Calculated properties

| compound | symmetry | case | functional | remark | result | expt. |
|---|---|---|---|---|---|---|
| ordered MgS0.5Se0.5 | P-4m2, tetragonal | -1% uniaxial strain along [110] | PW91 | - | calculated smallest direct gap 2.826 eV | - |
| Ge2Mo | Pnma, orthorhombic | +1.5% biaxial strain in the (001) plane | PBEsol | - | density of states within about 0.4 eV of the Fermi level 0.147 states/eV per atom; energy relative to the unstrained cell 7.339 meV/atom; mean in-plane stress, positive in tension 5.068 GPa | - |
| double perovskite Ca2NiO6W | - | - | r2SCAN | - | magnetic moment 0.2 μB/atom | - |
| ordered Ba0.5Sr0.5HfO3 | P4/mmm, tetragonal | +1.5% biaxial strain in the (110) plane | PET-OMAD-S (machine-learned potential) | - | energy relative to the unstrained cell 6.146 meV/atom; mean in-plane stress, positive in tension 4.564 GPa | - |
| GeC7 | P-43m | - | HSE06@PBE | - | calculated band gap 3.5 eV | - |
| Ir3Mo | Pm-3m, cubic | - | MS2 | - | calculated band gap 0.0 eV | - |
| Mg7La | P4/mmm | - | PBEsol | - | volume 25 Å³/atom | - |
| ordered Hf0.25Ti0.75O2 | C222, orthorhombic | -3% biaxial strain in the (001) plane, other dimensions held | GFN1-xTB (tight binding) | - | energy relative to the unstrained cell 17.34 meV/atom; mean in-plane stress, positive in tension -9.192 GPa | - |
| ordered Sn0.25Si0.75O2 | Cmmm, orthorhombic | - | PBEsol | - | longest distance from Si to its first shell of neighbours 1.900 Å | - |
| LuPrSn6 | P4/mmm | +1.6% biaxial strain in the (001) plane | PBE | - | calculated band gap 0.0 eV | - |
| ordered KTa0.5Nb0.5S3 | P4/mmm, tetragonal | - | revTPSS | doubtful: it includes the strain energy of another functional's geometry | formation energy -1.0 eV/atom | - |
| ordered Ga0.5Al0.5P0.75As0.25 | Amm2, orthorhombic | -1.2% uniaxial strain along [010] | PBE | - | calculated band gap 1.3 eV | - |
| ThGa2 | I41/amd | - | PBEsol | - | lowest optical phonon at the zone centre (negative if imaginary) 55.29 cm⁻¹ | - |
| ordered Cs0.5Rb0.5Cl0.5I0.5 | P4mm, tetragonal | -1.2% biaxial strain in the (001) plane | PBEsol | - | lattice constant a 4.931 Å; lattice constant c 7.588 Å; density 3.427 g/cm³; mean distance to the nearest neighbour 3.355 Å; shortest distance from Rb to its first shell of neighbours 3.208 Å; longest distance from Rb to its first shell of neighbours 3.508 Å | - |
| CdZn3O4 | Cm | +0.75% biaxial strain in the (001) plane | HSE06@PBE | - | calculated band gap 1.9 eV | CdZn3O4 (alloy, P63mc): band gap 2.46 eV (film, near-band-edge luminescence) |
| ordered Sn0.375Si0.625 | Cm, monoclinic | -3.6% uniaxial strain along [100], other dimensions held | PBE | - | calculated band gap 0.0 eV | - |
| MnNb | R-3m, rhombohedral | - | PBE | - | lattice constant a 2.987 Å; lattice constant c 11.58 Å; density 8.231 g/cm³; mean distance to the nearest neighbour 2.588 Å; shortest distance from Mn to its first shell of neighbours 2.588 Å; longest distance from Mn to its first shell of neighbours 2.588 Å | - |
| ordered Si0.0625Ge0.9375 | P3m1, trigonal | +1% biaxial strain in the (0001) plane | PBEsol | - | lattice constant a 4.044 Å; lattice constant c 26.12 Å; density 5.016 g/cm³; mean distance to the nearest neighbour 2.458 Å; shortest distance from Si to its first shell of neighbours 2.429 Å; longest distance from Si to its first shell of neighbours 2.454 Å | - |
| Ta3MoO6 | R3 | - | PBE | - | density of states within about 0.2 eV of the Fermi level 0.537 states/eV per atom | - |
| N7Nb2Ti5 | C2/m, monoclinic | C2/m order with 38% unlike pairs | GFN1-xTB (tight binding) | - | energy relative to the C2/m order with 48% unlike pairs 4.808 meV/atom | - |
| LaSbTe | P4/nmm, tetragonal | - | WC | doubtful | density of states within about 0.2 eV of the Fermi level 0.224 states/eV per atom | - |
| CuGeMg2O4 | Cm, monoclinic | - | PBEsol | - | formation energy -1.8 eV/atom | - |
| LaOs4Sb12 | Im-3, cubic | at 8 GPa | r2SCAN | doubtful | density of states within about 0.4 eV of the Fermi level 0.302 states/eV per atom | - |
| Ag3Al8Ti | C222, orthorhombic | - | SCAN | - | density of states within about 0.4 eV of the Fermi level 0.407 states/eV per atom | - |